With DFT (PBE), we obtain for ScAsGa4Al2N8 (#119) (fixed ScInGa4Al2N8 cell) a calculated Eg of 0.00 eV.

With DFT (PBE), we obtain for CrAu4 (I4/m) (+1% uniaxial strain along [100], other dimensions held) a density of states N(E) averaged over approximately EF ± 0.2 eV of 0.493 states/eV per atom, a spin polarisation of the electronic states near the Fermi level of 27.99 %, a largest local spin magnetic moment μ_spin of 3.578 μB, an energy difference ΔE with respect to the unstrained lattice of 0.712 meV per atom and a longitudinal stress in uniaxial tension (+) or compression (−) of 1.575 GPa. In experiments on unstrained CrAu4 (Au4X structure, I4/m), the ordered moment is 3.2 μB (for Cr, literature magnetic measurement).

Calculations on TiCs4Se4 (#215) with DFT (r2SCAN) yield an atomic volume of 41.3 Å^3/atom.

Calculations on MnBr2 (#12) (at 4.5 GPa) with rev-vdW-DF2 yield a largest local spin magnetic moment μ_spin of 4.315 μB. In the lab, MnBr2 (CdI2 type, P-3m1) at ambient pressure shows an ordered moment of 5 μB (for Mn).